Q: What does DFT (r2SCAN) give for RhHfGe (space group Pnma)?
A: The calculated density is 12.02 g/cm3, the E_compound − E_competing phases is -83 meV atom⁻¹, the E_coh per atom is 6.19 eV/atom and the density of states at the Fermi energy is 0.64 per eV per atom.

Q: What does DFT (r2SCAN) give for Ca5Ge3O11 (space group P-1)?
A: The cell volume per atom is 13.7 Å3/atom.
Experimentally, it has a volume of 13.60 Å³/atom (diffraction).

Q: What does hybrid DFT (HSE06) give for chalcopyrite copper indium telluride (temperature: 300)?
A: The highest principal lattice thermal conductivity at 300 K from the Peierls–Boltzmann equation with the HSE06 hybrid functional is 6.99 W/m-K, the average isotopically pure lattice thermal conductivity at 300 K (BTE, HSE06) is 6.91 W/m-K, the proportion of heat-carrying phonon scattering due to 4-phonon interactions at 300 K (Peierls-Boltzmann equation, HSE06 hybrid functional) is 16.5 %, the Λ50 at 300 K (phonon BTE, HSE06) is 125.3 nm, the aa component of the lattice thermal conductivity tensor at 300 K (phonon Boltzmann equation, DFT-HSE06) is 6.78 W/m-K and the lattice thermal conductivity κb at 300 K from HSE06 BTE calculations is 6.78 W/m-K.
As measured, it has a thermal conductivity of 4.9 W/(m K) (chalcopyrite, 300 K).

Q: What does DFT (r2SCAN) give for InGeTe3 (space group P-31m)?
A: The ε∞ (r2SCAN) is 11.80.